DFT results

formula & symmetry & system & functional & remark & result & experiment \\
\hline
rocksalt ZrN & - & - & r²SCAN & - & volume per atom 12 Å3/atom & volume = 11.99 Å³/atom (diffraction) \\
anatase-type SnO2 & - & - & HSE06 & - & theoretical band gap Eg 3.3 eV & SnO2 (phase not stated): band gap = 3.6 eV (macroscopic bulk) \\
zinc-blende AlAs & F-43m & at 0.5 GPa & PBEsol & - & hole effective mass (harmonic mean over directions) 0.234 m₀ & - \\
AlAgSi & P4/nmm & - & PBEsol & - & ΔHf 0.1 eV/atom & - \\
4H diamond (C) & P63/mmc & - & PBEsol & - & Debye temperature derived from elastic moduli 2234 K & C (diamond, Fd-3m): Debye temperature = 1840 K (calorimetric, specific heat) \\
hexagonal ZnS & - & - & PBEsol+D3(BJ) & - & volume per atom 19 Å3/atom & volume = 19.81 Å³/atom (diffraction) \\
AlGaSb2 & P-4m2 & - & PBEsol & - & C33 81.43 GPa; C44 38.32 GPa; Hill-averaged Poisson ratio 0.261; empirically predicted hardness HV 4.577 GPa; polycrystalline longitudinal sound velocity 4.372 km/s; polycrystalline shear wave velocity 2.486 km/s & Al0.5Ga0.5Sb (alloy, F-43m): Knoop hardness = 335 kgf/mm² (polycrystal) \\
In2AlN3 & P3m1 & - & PBEsol & - & ρ 6.029 g cm⁻³; average distance from each atom to its closest neighbor 2.015 Å; unit-cell parameter a 3.372 Å; length of lattice vector c 8.354 Å; ⟨dNN⟩ (In site, 4-fold coordination) 2.124 Å & - \\
delta-Ni2Al3 & - & - & r²SCAN & - & density of electronic states g(E) within roughly 0.2 eV on either side of the Fermi level 0.239 states/eV per atom & - \\
InKSe2 & I4/mcm & on the lattice of TlInSe2 & PBEsol & without LO-TO splitting & highest optical phonon frequency at Γ 232 cm^-1 & - \\
wurtzite ZnO & - & +2% uniaxial strain along [0001] & LDA+U & - & volume per atom 12 Å3/atom & unstrained ZnO (P63mc): volume = 11.90 Å³/atom (293 K, diffraction) \\
hcp Ag & - & - & PBEsol & - & density of electronic states g(E) within roughly 0.2 eV on either side of the Fermi level 0.279 states/eV per atom; average electron speed at the Fermi level 12.89 10⁵ m/s; Drude ħω_p (rms average over x, y and z) 9.095 eV; intraband plasma frequency ωp (E ∥ ab) 9.109 eV; Drude plasma frequency for light polarized along c 9.067 eV; directionally averaged resistivity–mean free path product 8.204 10⁻¹⁶ Ω m² & Ag (Fm-3m): plasma energy = 9 eV (approximate, Drude plasma energy), plasma energy = 9 eV, plasma energy = 9.2 eV (optical constants) \\
rhombohedral GeTe & - & -1% biaxial strain in the (0001) plane & PBEsol & - & volume per atom 26 Å3/atom & unstrained GeTe (Fm-3m): volume = 27.16 Å³/atom (diffraction) \\
Li4ClF3 & Pm-3m & - & PBEsol & - & hole effective mass (harmonic mean over directions) 1.234 m₀ & - \\
HgBeS2 & R3m & +3.6% uniaxial strain along [0001] & GW (G₀W₀@PBE) & - & theoretical band gap Eg 1.2 eV & - \\
AlBN2 & R3m & +1.5% biaxial strain in the (0001) plane & PBEsol & - & shear modulus (VRH average) 131.4 GPa; E_VRH 331.5 GPa; C11 383.6 GPa; C12 171.8 GPa; C13 87.15 GPa & - \\
zincblende GaP & F-43m & -1.5% biaxial strain in the (001) plane & PET-OMAD-S (machine-learned potential) & - & strain energy Es 3.612 meV atom⁻¹; mean biaxial stress (tension positive) -1.923 GPa & - \\
Ti2NbC3 & P-3m1 & - & PBE & doubtful: it includes the strain energy of another functional's geometry & ΔHf -0.8 eV/atom & - \\
LiNaN2O6 & R-3 & - & PBEsol & - & compression modulus 36 GPa & - \\
delafossite CuGaO2 & R-3m & - & PET-OMAD-S (machine-learned potential) & - & compression modulus 162 GPa & bulk modulus = 202 GPa (delafossite, powder) \\
PdRuHfSi2 & I-4m2 & - & PBEsol & - & density of electronic states g(E) within roughly 0.2 eV on either side of the Fermi level 0.397 states/eV per atom; shear modulus (VRH average) 88.68 GPa; E_VRH 231.9 GPa; C11 296.5 GPa; C12 158.1 GPa; C13 136.9 GPa & - \\
Ga & Cmce & at 5 GPa & PBEsol & - & volume change -6.687 % & - \\
cubic BiK3 & - & at 0.5 GPa & PBEsol & - & wavenumber of the lowest-lying optical phonon at the Brillouin zone centre (negative if imaginary) 61.94 cm^-1 & - \\
chalcopyrite AlGaN2 & - & - & HSE06@PBE & - & theoretical Eg^dir 4.237 eV & - \\
GaB2P3 & I-4m2 & - & PET-MAD-S 1.6 (machine-learned potential) & - & volume per atom 14 Å3/atom & - \\
SrSi2 & P6/mmm & - & r2SCAN+D3(BJ)-ATM & - & ΔHf -0.4 eV/atom & SrSi2 (I41/amd): formation enthalpy = -120.9 kJ/mol (298 K, Knudsen effusion mass spectrometry and weight loss) \\
Ga2PSb & R-3m & on the lattice of In2PSb & r²SCAN & - & density of electronic states g(E) within roughly 0.2 eV on either side of the Fermi level 0.515 states/eV per atom; average electron speed at the Fermi level 7.825 10⁵ m/s; Drude ħω_p (rms average over x, y and z) 6.502 eV; intraband plasma frequency ωp (E ∥ ab) 6.691 eV; Drude plasma frequency for light polarized along c 6.106 eV; directionally averaged resistivity–mean free path product 11.01 10⁻¹⁶ Ω m² & - \\
NiAs-type VP & P63/mmc & - & PBE & - & ΔHf -0.8 eV/atom & formation enthalpy = -255.2 kJ/mol (298 K) \\
D022 Al3Ti & - & - & PBE & - & ΔHf -0.4 eV/atom & formation enthalpy = -34 kcal/mol \\
rocksalt LaTe & - & at 3 GPa & PBEsol & - & unit-cell parameter a 6.298 Å; ρ 7.086 g cm⁻³; average distance from each atom to its closest neighbor 3.149 Å; d_min(Te–first shell) 3.149 Å; largest Te–ligand distance in the first coordination shell 3.149 Å; volume change -4.295 % & LaTe (NaCl type, Fm-3m) at ambient pressure: a = 6.429 Å; LaTe (cubic, Fm-3m) at ambient pressure: density = 6.68 g/cm³ (theoretical density) \\
cubic Laves phase LaAl2 & - & - & PBE & - & density of electronic states g(E) within roughly 0.2 eV on either side of the Fermi level 0.620 states/eV per atom & - \\
TiTaC2 & R-3m & - & PBEsol & - & Debye temperature derived from elastic moduli 703.7 K & - \\